Simulation summary

Task: estimate the SevenNet-0 (machine-learned potential) result for Co1 Pt1 Si4 [P4/mmm].
Answer: single-crystal elastic constant C44 1.70 GPa, Hill-averaged Poisson ratio 0.481, aggregate compressional wave velocity VP 4.700 km/s, vt (polycrystal) 0.909 km/s and elastic Debye temperature θD 126.9 K

Q: What does PET-MAD-S 1.6 (machine-learned potential) give for Nb1 Ta1 Zn1 [P4/nmm] (remark: doubtful: the cell is unstable against strain in DFT)?
A: The single-crystal elastic constant C44 is 16.52 GPa, the Hill-averaged Poisson ratio is 0.415, the aggregate compressional wave velocity VP is 3.757 km/s, the vt (polycrystal) is 1.432 km/s and the elastic Debye temperature θD is 188.0 K.

Task: estimate the MACE-MPA-0 (machine-learned potential) result for Ag1 Al1 Cu2 [P4mm].
Answer: single-crystal elastic constant C44 66.34 GPa and Hill-averaged Poisson ratio 0.396

In experiments on CuO (C2/c), the Poisson's ratio is 0.31 (polycrystal, measured elastic data extrapolated to full density).
Q: What does PET-OMAD-S (machine-learned potential) give for CuO [P42/mmc]?
A: The single-crystal elastic constant C44 is 6.20 GPa and the Hill-averaged Poisson ratio is 0.445.